| Formula | Space group | System | Functional | Remark | Result | experimental value |
|---|---|---|---|---|---|---|
| trigonal MgLaNi2P2 | P-3m1 | - | DFT-LDA | - | DOS near EF (about ±0.2 eV) 0.459 states/eV per atom | - |
| monoclinic HgZn2CdSSe3 | Cm | -0.75% biaxial strain in the (001) plane | r2SCAN meta-GGA | - | strain energy Es 0.660 meV atom⁻¹; avg. in-plane stress (+ = tension) -0.572 GPa | - |
| orthorhombic cadmium stannate | Pbam | - | HSE06 hybrid DFT | - | a-axis lattice constant 5.568 Å; unit-cell parameter b 9.969 Å; lattice constant c 3.194 Å; volumetric mass density 7.634 g/cc; nearest-neighbor distance averaged over all atoms 2.123 Å; average distance from Sn to its 6 nearest neighbors 2.082 Å | a = 5.546, b = 9.888, c = 3.193 Å (diffraction, on the paper's own axes) |
| TcAgF6 | R-3 | - | WC | - | computed bandgap 0.0 eV | - |
| rhombohedral CsClF6 | R-3m | +1% uniaxial strain along [11-20] | r2SCAN meta-GGA | - | computed bandgap 3.5 eV | - |
| LiTcCl6 | C2/m | - | rVV10 | - | K0 22 GPa | - |
| Y3LuB4 | Cm | - | DFT (PBEsol) | without LO-TO splitting | top zone-centre optical mode 966 cm⁻¹ | - |
| tetragonal Sc2GaAlN4 | P4/mmm | +2.4% biaxial strain in the (001) plane, other dimensions held | PET-OMat-S+D3(BJ) (machine-learned potential) | - | strain energy Es 17.60 meV atom⁻¹; avg. in-plane stress (+ = tension) 10.68 GPa | - |
| Cu2TeI2Br4 | P-1 | - | rVV10 | - | formation energy from the elements -0.5 eV per atom | - |
| tetragonal PtNiCuAl3 | P4mm | - | HSEsol | - | DOS near EF (about ±0.2 eV) 0.241 states/eV per atom | - |
| cubic zinc peroxide | - | - | DD-r2SCANH | doubtful: the k-points may have missed a band edge, or a crossing of bands | computed bandgap 5.8 eV | ZnO2 (Pa-3): band gap 4.6 eV (nanostructure, optical absorption) |
| Sr2Ca2Mg2AsP3 | Cm | - | r2SCAN meta-GGA | - | mh* (harmonic average over directions) 0.446 m0; max. Γ phonon freq. (computed cell) 343.8 cm⁻¹; E_mix (ref. SrCaMgP2 and SrCaMgAs2, both Cmc21) 2.001 meV atom⁻¹ | - |
| CuHg2AlTe4 | Cm | - | r2SCAN meta-GGA | - | formation energy from the elements -0.3 eV per atom | - |
| trigonal Sn3SSe3Te2 | P3m1 | - | r2SCAN+D3(BJ) | - | computed bandgap 0.0 eV | - |
| monoclinic InGaSSe2 | Cc | - | HSE06 hybrid DFT | - | max. Γ phonon freq. (computed cell) 385.2 cm⁻¹; E_mix (ref. Ga2SSe2 and In2SSe2, both Imm2) -1.640 meV atom⁻¹ | - |
| cubic Nb2TaMo | Fm-3m | - | HSE06 hybrid DFT | - | DOS near EF (about ±0.2 eV) 0.918 states/eV per atom; ⟨vF⟩ 6.868 10⁵ m/s | - |
| YPtSb | F-43m | - | PET-OMAD-S (machine-learned potential) | - | average volume per atom 23 Å³ per atom | volume 23.05 Å³/atom (diffraction) |
| tetragonal ScAl5N6 | P-4m2 | - | DFT (PBEsol) | - | wavenumber of the lowest-lying optical phonon at the Brillouin zone centre (negative if imaginary) 122.8 cm⁻¹; average κL at room temperature 98.71 W/(m K); lattice thermal conductivity κ⊥ (normal to c) at room temperature 127.1 W/(m K); κL,c(300 K) 42.00 W/(m K); direction-averaged lattice contribution to the thermal conductivity at room temperature with every element isotopically pure 98.80 W/(m K); average high-frequency dielectric constant 5.121 | - |
| rhombohedral calcium stannate | R-3 | - | r2SCAN+D3(BJ)-ATM | - | average volume per atom 13 Å³ per atom | volume 13.29 Å³/atom (diffraction) |
| tetragonal ScHfO | P4/nmm | - | DFT (PBEsol) | - | K0 149 GPa | - |
| monoclinic YInGaAlSb4 | Pm | - | HSE06 hybrid DFT | - | computed bandgap 0.9 eV | - |
| monoclinic Ir2Cu2Pt | C2/m | - | PET-OMat-S (machine-learned potential) | - | formation energy from the elements 0.0 eV per atom | - |
| TaW2MoP4 | C2 | - | DFT (PBEsol) | - | wavenumber of the lowest-lying optical phonon at the Brillouin zone centre (negative if imaginary) 122.1 cm⁻¹; electron-phonon interaction constant lambda 0.353; electronic mean free path at room temperature 6.858 nm | - |
| NaRhSe2 | R-3m | - | DFT (PBEsol) | - | average volume per atom 20 Å³ per atom | - |